Computed values

spinel CoNi$_{2}$O$_{4}$ [Fd-3m] / r2SCAN / unit cell dimension a: 8.146 Å / density: 5.907 g cm⁻³ / average nearest-neighbour interatomic distance: 1.920 Å
trigonal Co$_{9}$Cu$_{5}$ [P3m1], under biaxial strain of -1.6% in the (0001) plane / PBEsol / unit cell dimension a: 2.427 Å / c lattice constant: 28.80 Å / density: 9.591 g cm⁻³ / average nearest-neighbour interatomic distance: 2.419 Å / shortest Cu–X distance (X in the first shell): 2.427 Å / longest Cu–X distance (X = first-shell neighbor): 2.540 Å
monoclinic Ta$_{2}$NbGe$_{3}$Si$_{3}$ [C2], +1.5% strain applied along the [100] axis / PBEsol / unit cell dimension a: 4.923 Å / lattice parameter b: 8.388 Å / c lattice constant: 6.637 Å / density: 9.174 g cm⁻³ / average nearest-neighbour interatomic distance: 2.599 Å / shortest Ge–X distance (X in the first shell): 2.603 Å
trigonal La$_{2}$YAl$_{3}$O$_{9}$ [P-3m1] / r2SCAN / unit cell dimension a: 5.310 Å / c lattice constant: 6.496 Å / density: 6.193 g cm⁻³ / average nearest-neighbour interatomic distance: 2.026 Å
FePt2Ni9 [P4/mmm], +2% biaxial strain in the (110) plane / PBEsol / unit cell dimension a: 3.578 Å / c lattice constant: 10.88 Å / density: 11.62 g cm⁻³ / average nearest-neighbour interatomic distance: 2.484 Å / shortest Pt–X distance (X in the first shell): 2.488 Å / longest Pt–X distance (X = first-shell neighbor): 2.603 Å
AuCuPb₄Sn₄ [#5], -1% biaxial strain parallel to (001) / PBE / unit cell dimension a: 6.759 Å / lattice parameter b: 11.80 Å / c lattice constant: 6.801 Å / density: 9.574 g cm⁻³ / average nearest-neighbour interatomic distance: 2.852 Å / shortest Sn–X distance (X in the first shell): 2.746 Å
trigonal AuCu$_{5}$I$_{6}$ [P3m1], under biaxial strain of +2% in the (11-20) plane / PBEsol / unit cell dimension a: 4.287 Å / c lattice constant: 21.64 Å / density: 6.285 g cm⁻³ / average nearest-neighbour interatomic distance: 2.612 Å / shortest Cu–X distance (X in the first shell): 2.592 Å / longest Cu–X distance (X = first-shell neighbor): 2.618 Å
orthorhombic silica [Cmcm], under biaxial strain of +0.5% in the (100) plane / r2SCAN / unit cell dimension a: 9.412 Å / lattice parameter b: 10.40 Å / c lattice constant: 9.039 Å / density: 1.805 g cm⁻³ / average nearest-neighbour interatomic distance: 1.605 Å / shortest O–X distance (X in the first shell): 1.599 Å [measured: unstrained SiO2 (phase not stated): density 2.65 g/cm³ (crystalline)]
monoclinic Ba$_{3}$FeTa$_{2}$O$_{9}$ [C2/m] / PBE+U / unit cell dimension a: 10.07 Å / lattice parameter b: 5.876 Å / c lattice constant: 7.208 Å / conventional unit cell angle β: 91.00 deg
triclinic CdNiCr$_{2}$O$_{6}$ [P1] / PBE+U / unit cell dimension a: 5.092 Å / lattice parameter b: 5.135 Å / c lattice constant: 5.561 Å
tetragonal Pt$_{2}$ZnAg [P4/mmm], under biaxial strain of -2% in the (001) plane / PBEsol / unit cell dimension a: 3.876 Å / c lattice constant: 3.929 Å / density: 15.85 g cm⁻³ / average nearest-neighbour interatomic distance: 2.740 Å / shortest Ag–X distance (X in the first shell): 2.740 Å / longest Ag–X distance (X = first-shell neighbor): 2.759 Å
tetragonal Mn$_{2}$CoAu [P4/mmm] / PBEsol (remark: not the ground state) / unit cell dimension a: 2.964 Å / density: 11.13 g cm⁻³ / average nearest-neighbour interatomic distance: 2.557 Å / shortest Co–X distance (X in the first shell): 2.500 Å / longest Co–X distance (X = first-shell neighbor): 2.500 Å
monoclinic ordered ZrW$_{0.5}$Mo$_{0.5}$N$_{2}$ [Cm], under biaxial strain of -1% in the (001) plane / r2SCAN / unit cell dimension a: 12.58 Å / lattice parameter b: 2.961 Å / c lattice constant: 5.134 Å / density: 9.780 g cm⁻³ / average nearest-neighbour interatomic distance: 2.195 Å / shortest Zr–X distance (X in the first shell): 2.230 Å
BaSrCu2O4 [Amm2], -1.6% uniaxial strain along [100] / PBE / unit cell dimension a: 3.995 Å / lattice parameter b: 3.848 Å / c lattice constant: 16.57 Å / density: 5.426 g cm⁻³ / average nearest-neighbour interatomic distance: 2.088 Å / shortest Cu–X distance (X in the first shell): 1.892 Å
tetragonal ZrTa$_{7}$C$_{8}$ [I4/mmm], under biaxial strain of -2.4% in the (001) plane / PBEsol / unit cell dimension a: 4.365 Å / c lattice constant: 18.00 Å / density: 14.08 g cm⁻³ / average nearest-neighbour interatomic distance: 2.182 Å / shortest Ta–X distance (X in the first shell): 2.182 Å / longest Ta–X distance (X = first-shell neighbor): 2.267 Å
orthorhombic TiPtSi [Pnma], under biaxial strain of +0.8% in the (001) plane / PBE / unit cell dimension a: 6.425 Å / lattice parameter b: 3.847 Å / c lattice constant: 7.355 Å / density: 9.903 g cm⁻³ / average nearest-neighbour interatomic distance: 2.485 Å / shortest Ti–X distance (X in the first shell): 2.648 Å [measured: TiPtSi (Pnma): a = 6.336, b = 3.802, c = 7.337 Å (powder XRD, on the paper's own axes)]